{"formula": "HfCoAl2", "sg": "P4/mmm", "xc": "DFT-r2SCAN", "mean density of states in a window of roughly ±0.4 eV centred on EF [states/eV per atom]": 0.507, "degree of spin polarisation around EF [%]": -14.70, "maximum local spin moment [μ_B]": 0.856}
{"formula": "MnB", "sg": "Cmcm", "case": "(001) surface, 4.4 Å film", "xc": "DFT (LDA)", "vacuum work function [eV]": 4.6}
{"formula": "La5Ir2Zn5", "sg": "C2/m", "xc": "r2SCAN+D3(BJ)-ATM", "E_f [eV per atom]": -0.5}
{"formula": "YCrPt6", "sg": "P4/mmm", "case": "neutral Y on the Pt site (next to 8 Pt and 4 Y), 32-site supercell", "xc": "DFT-HSE06", "maximum local spin moment [μ_B]": 3.446}
{"formula": "Y3Zr3TaN8", "sg": "R-3m", "case": "neutral Ta-on-Zr antisite, 30-atom cell", "xc": "DFT-r2SCAN", "mean density of states in a window of roughly ±0.4 eV centred on EF [states/eV per atom]": 0.192}
{"formula": "Sn3PbO8", "sg": "Pm", "xc": "evGW0@PBEsol", "theoretical electronic band gap [eV]": 1.3}
{"formula": "Ca2Pt3NiSi4", "sg": "P-4m2", "case": "neutral missing Si atom (site 2 of 3), 30-site supercell", "xc": "MS0", "mean density of states in a window of roughly ±0.4 eV centred on EF [states/eV per atom]": 0.508}
{"formula": "Na4AlGaF10", "sg": "C2/m", "xc": "SevenNet-0+D3(BJ) (machine-learned potential)", "cell volume per atom [Å³ per atom]": 13}
{"formula": "HfTiSnS6", "sg": "Cm", "xc": "DFT (LDA)", "CBM effective mass [m₀]": 0.71}
{"formula": "V2MoSi", "sg": "P4_2/mmc", "case": "substitutional Cr impurity at the vanadium site, 1/16 substitution", "xc": "r2SCAN+rVV10", "substitution energy [eV]": 0.5}
{"formula": "CdHg4Te5", "sg": "Imm2", "case": "(100) surface, 6.9 Å film", "xc": "DFT-HSE06", "remark": "doubtful: the cells may differ in a second way, such as a distortion that only some of them made, so their differences needn't come from the stated change", "theoretical electronic band gap [eV]": 1.5, "experiment": "bulk CdHg4Te5 (alloy, F-43m): band gap 0.15 eV (295 K, standard empirical value)"}
{"formula": "Li4CuNBr2", "sg": "Immm", "case": "(100) face, 5.5 Å thin film", "xc": "PET-OMAD-S (machine-learned potential)", "E_surf [J/m^2]": 0.8}
{"formula": "LaYAl2", "sg": "P4/mmm", "case": "(110) surface, 15.5 Å film", "xc": "DFT-HSE06", "remark": "doubtful: it includes the strain energy of another functional's geometry", "E_surf [J/m^2]": 1.0}
{"formula": "SrCaMgPAs", "sg": "Cmc21", "case": "neutral As vacancy, 60-atom cell, from the pure elements", "xc": "rev-vdW-DF2", "remark": "doubtful: it includes the strain energy of another functional's geometry", "formation energy E_f [eV]": 3.9}
{"formula": "Sc5IrPt4", "sg": "P4/mmm", "case": "neutral missing Pt atom (14-fold site), 40-site supercell", "xc": "DFT-PBEsol", "mean density of states in a window of roughly ±0.4 eV centred on EF [states/eV per atom]": 0.650}
{"formula": "lanthanum iron oxide (LaFeO3)", "sg": "Pnma", "case": "substitutional N impurity at the O site (5-fold site), 1/24 substitution", "xc": "DFT-HSE06", "M_tot per cell [μ_B]": 39, "maximum local spin moment [μ_B]": 4.112}